Computed values

- Ge2C (Imm2): r²SCAN density 5.797 g/cc, avg. NN distance rNN 2.065 Å, lattice constant a 3.468 Å, lattice parameter b 10.48 Å, c lattice constant 4.957 Å, mean bond length between the C site and its 4 nearest neighbours 2.042 Å
- alpha-V2O5 (Pmmn), -1.2% biaxial strain in the (001) plane: MACE-MPA-0+D3(BJ) (machine-learned potential) volume 13 A^3/atom; vs experiment: unstrained V2O5 (Pmmn): volume 12.80 Å³/atom (292 K, diffraction)
- tetragonal TiWO₅ (I4mm, No. 107), at 6 GPa: PBE lattice constant a 5.146 Å, c lattice constant 8.973 Å, density 4.356 g/cc, avg. NN distance rNN 1.839 Å, mean bond length between the Ti site and its 5 nearest neighbours 1.869 Å
- Ga4PAs3 (Pmm2): PBEsol vt (polycrystal) 3.010 km/s, θD from the mean sound velocity 354.7 K
- MoRu (P-6m2), -3.6% biaxial strain in the (0001) plane: MACE-MPA-0 (machine-learned potential) lowest zone-centre optic mode frequency (negative when imaginary) 127.4 cm^-1
- rhombohedral MgZnHf₂O₆ (R3, No. 146), biaxial ε∥ = +1%, (11-20) plane: PET-OMat-S+D3(BJ) (machine-learned potential) strain energy per atom 2.089 meV/atom, avg. in-plane stress (+ = tension) 2.846 GPa
- orthorhombic LuFe₂SiC (Cmcm, No. 63): PBE lattice constant a 3.667 Å, lattice parameter b 10.38 Å, c lattice constant 6.675 Å
- Pt2GeSi (P4/mmm), at 8 GPa: PBE (remark: doubtful) c lattice constant 6.703 Å
- rhombohedral Li₈HfO₆ (R-3, No. 148): SevenNet-l3i5 (machine-learned potential) volume 9 A^3/atom
- α-germanium selenide (Pnma, No. 62): LDA (remark: doubtful: it includes the strain energy of another functional's geometry) E − E_rocksalt 18.36 meV/atom
- cubic SrMgPt₆O₈ (Pm-3, No. 200): LDA volume 12 A^3/atom
- orthorhombic Hf₂WVO₈ (Cmmm, No. 65), biaxial ε∥ = +2%, (100) plane: PBEsol electronic DOS in a window of about ±0.4 eV centered on the Fermi energy 0.498 states/eV per atom, spin polarisation of the electronic states near the Fermi level 59.58 %, maximum atom-resolved spin moment 1.738 Bohr magnetons, strain energy per atom 14.22 meV/atom, avg. in-plane stress (+ = tension) 9.276 GPa
- orthorhombic La₂NCl₃ (Ibam, No. 72), biaxial ε∥ = +1%, (001) plane: HSE06@PBE computed minimum direct energy gap 4.792 eV
- rhombohedral AgNiAsBr (R3m, No. 160), at 4.5 GPa: MACE-MPA-0 (machine-learned potential) volume 19 A^3/atom
- tetragonal BaCaHf₂O₆ (P4/mmm, No. 123): PBEsol volume 14 A^3/atom
- tetragonal Ti₂Ag (I4/mmm, No. 139): PBEsol lattice constant a 2.899 Å, c lattice constant 11.88 Å, density 6.774 g/cc, avg. NN distance rNN 2.810 Å, minimum first-shell distance around Ag 2.891 Å, maximum first-shell Ag–neighbour separation r_max 2.899 Å; vs experiment: a = 2.96, c = 11.85 Å (MoSi2 type (C11b), converted to the accepted unit cell)
- monoclinic Hf₂Sn₂S₇Te (Cm, No. 8), at 6 GPa: rev-vdW-DF2 volume 22 A^3/atom
- tetragonal BaMnAu₂ (P4/mmm, No. 123), biaxial ε∥ = +1%, (110) plane: PBEsol lattice constant a 3.434 Å, c lattice constant 7.562 Å, density 10.92 g/cc, avg. NN distance rNN 2.935 Å, minimum first-shell distance around Au 2.786 Å, maximum first-shell Au–neighbour separation r_max 2.824 Å
- tetragonal MgSnO₂ (P4mm, No. 99), at 2 GPa: PBE+D3(BJ) volumetric change -7.469 %
- 39R-silicon carbide (R3m, No. 160), biaxial ε∥ = +3%, (0001) plane: PBEsol conduction-band effective mass 0.45 m0; vs experiment: unstrained SiC (α, wurtzite, P63mc): electron mass 0.6 m_e
- monoclinic Ti₂NbVO₈ (C2/m, No. 12): SCAN net magnetic moment μ 0.2 μB per atom
- silicon-III: PBEsol (remark: doubtful) Hill shear modulus 66.08 GPa, Hill Young's modulus EH 160.1 GPa, Voigt-Reuss-Hill Poisson ratio ν_VRH 0.211, Vickers hardness (empirical model) 9.978 GPa, longitudinal wave velocity of the polycrystalline aggregate 8.350 km/s, vt (polycrystal) 5.053 km/s; vs experiment: Si (Fd-3m): shear modulus 68.1 GPa (Voigt average of single-crystal constants), Young's modulus 160 GPa (300 K, nominal value), Vickers hardness 12 GPa, longitudinal speed of sound 8490 m/s (typical value), transverse speed of sound 5.34 km/s; Si (diamond cubic, Fd-3m): Poisson's ratio 0.28 (300 K, (100) orientation)
- orthorhombic ZrTi₃Si₄ (Pmm2, No. 25): LDA lattice constant a 3.630 Å, lattice parameter b 7.413 Å, c lattice constant 4.436 Å, density 4.829 g/cc, avg. NN distance rNN 2.583 Å
- cubic Laves phase SrPd₂ (Fd-3m, No. 227): PBE lattice constant a 7.935 Å, density 7.989 g/cc, avg. NN distance rNN 2.967 Å; vs experiment: a = 7.826 Å (C15 Cu2Mg type), density 8.474 g/cm³ (Cu2Mg type (C15))